Computed values

Cr1 P8 Ta1 in C2, #5; TPSS (remark: doubtful: it includes the strain energy of another functional's geometry); formation enthalpy -0.26 eV/atom
Ga1 In1 P2 in P3m1, #156; vdW-DF-cx (remark: doubtful: it includes the strain energy of another functional's geometry); formation enthalpy -0.23 eV/atom
NiAs-type PtSn in P6_3/mmc, #194; revTPSS; formation enthalpy -0.62 eV/atom; vs experiment: formation enthalpy = -117 kJ/mol, or -0.607 eV/atom (NiAs type, 298 K)
As1 F6 Sb1 in Pm, #6; PBEsol+D3(BJ) (remark: doubtful: it includes the strain energy of another functional's geometry); formation enthalpy -2.16 eV/atom
Ca1 Si1 in Fm-3m, #225; MACE-MPA-0 (machine-learned potential); formation enthalpy 0.19 eV/atom; vs experiment: Ca1 Si1 (Cmcm): formation enthalpy = -99.21 kJ/mol, or -0.5141 eV/atom (powder, 298 K, Knudsen effusion mass spectrometry and microbalance)
C1 Hf3 N2 in Immm, #71; WC (remark: doubtful: it includes the strain energy of another functional's geometry); formation enthalpy -1.69 eV/atom
Mg1 Se3 Zn2 in Pmm2, #25; SevenNet-0 (machine-learned potential); formation enthalpy -0.89 eV/atom
Li2SrTa2O7 in I4/mmm; PBE (remark: doubtful: it includes the strain energy of another functional's geometry); formation enthalpy -2.88 eV/atom
InGa2AlSb4 in Cm; PET-OMat-S (machine-learned potential); formation enthalpy -0.12 eV/atom
I1 P1 Ta1 in P-6m2, #187; r2SCAN+D3(BJ); formation enthalpy -0.30 eV/atom
As6 H12 O4 Pd1 in C2/m, #12; revTPSS (remark: doubtful: it includes the strain energy of another functional's geometry); formation enthalpy -0.14 eV/atom
As1 Mg6 Sb3 in R-3m, #166; MACE-MPA-0 (machine-learned potential); formation enthalpy -0.32 eV/atom
Bi1 Li1 O3 in R-3c, #167; PBEsol; formation enthalpy -1.25 eV/atom
PbHgTe2 in P-4m2; PBEsol; formation enthalpy -0.07 eV/atom
Cd4 Se1 Te3 in P-4m2, #115; PET-OMAD-S (machine-learned potential); formation enthalpy -0.42 eV/atom
N3 Nb1 Ta2 in P3, #143; PBEsol; formation enthalpy -1.37 eV/atom
B4 C1 Co10 Te1 in I422, #97; MACE-MPA-0 (machine-learned potential); formation enthalpy -0.07 eV/atom
Ga2AlB3P6 in Amm2; r2SCAN+D3(BJ) (remark: doubtful: it includes the strain energy of another functional's geometry); formation enthalpy 0.41 eV/atom
Mo1 S4 Zr1 in P3m1, #156; rev-vdW-DF2; formation enthalpy -1.14 eV/atom
As1 Ga1 In2 P2 in Imm2, #44; PBE+D2; formation enthalpy -0.14 eV/atom
Bi1 Ge2 Sb1 Se5 in R3m, #160; r2SCAN+rVV10; formation enthalpy -0.25 eV/atom
Hg1 Li1 in P-6m2, #187; PET-OMat-S (machine-learned potential); formation enthalpy -0.27 eV/atom; vs experiment: Hg1 Li1 (Pm-3m): formation enthalpy = -87 kJ/mol (291 K, thermochemical data quoted from Bichowsky and Rossini)
Pd2Se3S in P21; LDA (remark: doubtful: it includes the strain energy of another functional's geometry); formation enthalpy -0.29 eV/atom
Ba3 Bi3 La2 in P-4m2, #115; MACE-MPA-0 (machine-learned potential); formation enthalpy -0.61 eV/atom
Mg3 S8 Zn5 in Pm, #6; LAK (remark: doubtful: it includes the strain energy of another functional's geometry); formation enthalpy -1.33 eV/atom
Ba1 O6 Zr3 in P4/mmm, #123; PBEsol; formation enthalpy -2.82 eV/atom
TbEu2Co3Pb in Cmcm; PBE+U; formation enthalpy -0.03 eV/atom
Au1 Cu1 O1 in Cmme, #67; PBE; formation enthalpy -0.18 eV/atom
Ca2 P1 Sb1 Se6 in Fm-3m, #225; SevenNet-0 (machine-learned potential); formation enthalpy -0.55 eV/atom
Mo2 Nb1 S3 Se3 in P3m1, #156; PBE+rVV10L (remark: doubtful: it includes the strain energy of another functional's geometry); formation enthalpy -0.86 eV/atom
Ge2 Sc2 Se5 in P-3m1, #164; vdW-DF-cx (remark: doubtful: it includes the strain energy of another functional's geometry); formation enthalpy -1.10 eV/atom
YSi2TaO8 in I-4m2; LDA (remark: doubtful: it includes the strain energy of another functional's geometry); formation enthalpy -3.30 eV/atom